Calculated properties

crystal; symmetry; theory; bulk elastic modulus [GPa]; experiment
MnTa2; I4/mcm; r2SCAN; 189; -
GeNi3Ta2; P63/mmc; r2SCAN; 231; -
Al2Hf6O; Fm-3m; r2SCAN; 136; -
TeZr3; Amm2; r2SCAN; 86; -
AlHfOsSc; F-43m; r2SCAN; 156; -
C3Ta7; P63; r2SCAN; 261; -
ReW3Zr2; R-3m; r2SCAN; 235; -
Ta6Ni7; R-3m; r2SCAN; 229; -
AlRe6Si5Zr6; P-6; r2SCAN; 213; -
C5KNiY2; Pmn21; r2SCAN; 74; -
C12Ge6Ta9Ti4V5; P3m1; r2SCAN; 222; -
Cu2DySi2; I4/mmm; r2SCAN; 127; -
Hf9HgSn2; P42/mmc; r2SCAN; 118; -
Ga3NTa5; P63/mcm; r2SCAN; 216; -
Ti5B6; Cmmm; r2SCAN; 226; -
rock-salt HfN; Fm-3m; r2SCAN; 284; bulk modulus 306 GPa (rock salt, from single-crystal elastic constants)
BiCo2Sc5; P4/mmm; r2SCAN+rVV10; 75; -
Ti5Si3; P63/mcm; r2SCAN; 148; bulk modulus 140 GPa (single crystal, Hill average of elastic constants measured by resonance)
BeGa2SiAs4; I-4; r2SCAN; 78; -
Ca4O12PbTi3; P21/c; PBEsol; 153; -
AlLaO6ScY; P42; r2SCAN; 186; -
AlB4Fe8Mn4; P-4m2; r2SCAN; 179; -
ErOs; Pm-3m; PBEsol; 154; -
AlC2V5; Immm; r2SCAN; 224; -
LiNa3S8Si2Zn2; P-4; r2SCAN; 41; -
PdSn5O12; P2/m; r2SCAN; 206; -
LuBO3; P31; r2SCAN; 168; -
O6PbSr2Ti; P21/c; r2SCAN; 154; -
Y2O2(O2); P31m; r2SCAN; 156; -
Mg2PPd8; P4/mmm; r2SCAN; 153; -
NSc6Zn2; Fm-3m; r2SCAN; 81; -
B18Os2Re4Sc2Ti13; Cmmm; PBEsol; 245; -